compound; space group; case; measured; theory; result
Sr8Cu8BrF31; #8; -; -; r2SCAN+U; "density 4.50 g/cm³; energy above competing phases 25 meV/atom"
BaMg10Al2; #69; -; -; r²SCAN; magnetic moment 0.00 μB per atom
CaNi4Sn2; #140; -; -; r2SCAN+rVV10; volume 16.1 Å³ per atom
Zn3Bi4Sb2; #2; -; -; r2SCAN+rVV10; "shear modulus 19 GPa; Young's modulus 49 GPa"
Ag8Cu8Hg8CrGe7S32; #82; -; -; r²SCAN; formation energy -0.34 eV per atom
CoPt8(301) surface; #139; -; -; r²SCAN; surface energy 1.73 J/m²
paraelectric SbSI(101) surface; #62; -; -; r2SCAN+rVV10; surface energy 0.20 J/m²
MgFe2O4; #74; -; MgFe2O4 (P4122): volume = 9.98 Å³/atom (diffraction); r2SCAN+U; volume 10.5 Å³ per atom
NbNiSi(013) surface; #62; no spin; -; r²SCAN; surface energy 2.59 J/m²
Na4RuO4; I4/m; -; -; r²SCAN; "shear modulus 31 GPa; Young's modulus 78 GPa"
Cu8Al15SbO32; #12; -; -; r2SCAN+U; "density 4.77 g/cm³; energy above competing phases 66 meV/atom; states at Fermi level 0.22 per eV per atom"
InAsTe2; #160; -; -; r2SCAN+rVV10; volume 28.9 Å³ per atom